{"compound": "CSnTi₃", "space_group": "Cmcm", "method": "r²SCAN", "volume per atom [A^3/atom]": 15.4}
{"compound": "RhPt5Cu2Al2", "space_group": "Amm2", "method": "r²SCAN", "volume per atom [A^3/atom]": 13.9}
{"compound": "BaCd₂O₃", "space_group": "Immm", "method": "r²SCAN", "volume per atom [A^3/atom]": 16.0}
{"compound": "Hf₁₀N₂₀Y₉", "space_group": "P-1", "method": "r²SCAN", "volume per atom [A^3/atom]": 13.1}
{"compound": "InVO4", "space_group": "I41/amd", "method": "r²SCAN", "volume per atom [A^3/atom]": 12.2, "experimental value": "InVO4 (Cmcm): volume 13.53 Å³/atom (diffraction)"}
{"compound": "MgO₂Zn", "space_group": "P4/nmm", "method": "r²SCAN", "volume per atom [A^3/atom]": 9.6}
{"compound": "B₂Fe₇", "space_group": "Cmmm", "method": "r²SCAN", "volume per atom [A^3/atom]": 10.2}
{"compound": "Nd6Cu16Al7", "space_group": "Fm-3m", "method": "r²SCAN", "volume per atom [A^3/atom]": 16.8}